First-principles data

crystal & space group & system & functional & computed bandgap [eV] & observed \\
\hline
Lu$_{3}$ScC$_{2}$F$_{4}$ & Cm & - & HSE06+D3(BJ) & 1.81 & - \\
CoMn & R$\bar{3}$m & - & HSE06 hybrid DFT & 0.00 & - \\
SrCa$_{2}$Si & P4/mmm & - & HSE06 hybrid DFT & 0.00 & - \\
rhombohedral Al$_{4}$C$_{3}$ & R$\bar{3}$m & - & BLYP & 1.62 & band gap = 2.3 eV (single crystal, optical absorption) \\
CoPd2Al3 & P4/mmm & - & DFT (PBEsol) & 0.00 & - \\
Al$_{4}$CO$_{4}$ & Cmc2$_{1}$ & - & HSE06 hybrid DFT & 5.18 & - \\
KAg2InCl6 & R-3 & - & HSE06 hybrid DFT & 3.89 & - \\
PNO & Cc & - & HSE06 hybrid DFT & 6.72 & - \\
Cd2TlPN4 & Pmn21 & - & SOGGA11-X & 2.65 & - \\
tetragonal SiS2 & I-42d & +0.75% uniaxial strain along [110] & HSE12s & 4.31 & - \\
SnPb$_{2}$O$_{4}$ & P1 & +3% biaxial strain in the (001) plane & DFT-LDA & 1.76 & - \\
Cd$_{2}$Sn$_{2}$As$_{2}$BiSb & C2 & - & DFT (PBEsol) & 0.00 & - \\
VNO & I41md & - & PBE0-1/3 & 2.62 & - \\
Hf$_{2}$TiRu$_{3}$Fe$_{3}$Ge$_{3}$ & Imm2 & - & HSE06 hybrid DFT & 1.33 & - \\
MgCdZnS$_{3}$ & P3m1 & - & DFT-LDA & 1.51 & - \\
α-BeO & - & +1.5% biaxial strain in the (11-20) plane, other dimensions held & r2SCAN meta-GGA & 8.18 & unstrained BeO (bromellite, P63mc): band gap = 10.2 eV \\
Pb$_{4}$Cd$_{2}$Se$_{5}$Te & P$\bar{3}$m1 & - & DFT (PBEsol) & 0.21 & - \\
Li$_{4}$SrSb$_{2}$ & R$\bar{3}$m & - & r2SCAN meta-GGA & 1.04 & - \\
TiSn & I4/mmm & - & PBEsol+DMFT & 0.00 & - \\
La$_{2}$PdGa & Amm2 & - & HSE06 hybrid DFT & 0.00 & - \\
SrCr$_{2}$C$_{2}$ & I4/mmm & - & HSE06 hybrid DFT & 0.00 & - \\
CdAlSbS & R3m & - & HSE06 hybrid DFT & 1.04 & - \\
ordered Mg$_{0.5}$Zn$_{0.5}$O & P4/mmm & at 15 GPa & DD-r²SCANH & 5.09 & Mg0.5Zn0.5O (alloy, P63mc): band gap = 4.5 eV (film) \\
Pb3Sn2S2Se3 & R3m & -0.5% biaxial strain in the (11-20) plane & rev-vdW-DF2 & 0.00 & - \\
SiN$_{2}$ & Pa$\bar{3}$ & - & r²SCAN+D3(BJ) & 5.82 & - \\
TaV$_{2}$W$_{3}$ & Amm2 & - & DFT (PBEsol) & 0.00 & - \\
Ca2N2S & C2/c & +1.6% uniaxial strain along [010], other dimensions held & DFT-LDA & 0.00 & - \\
Pd & - & -1.6% biaxial strain in the (110) plane & HSE06 hybrid DFT & 0.00 & unstrained Pd (Fm-3m): band gap = 0 eV (a metal, no gap) \\
FrRbK$_{2}$OBr$_{2}$ & I4mm & - & DD-PBE0 & 3.77 & - \\
RbNaZn$_{2}$P$_{2}$ & P$\bar{3}$m1 & - & DFT (PBEsol) & 0.88 & - \\
NaAlTe2 & R-3m & - & CAM-B3LYP & 3.45 & - \\
ordered Zr$_{2}$Se$_{0.5}$S$_{0.5}$ & C2/m & - & MS1 & 0.00 & - \\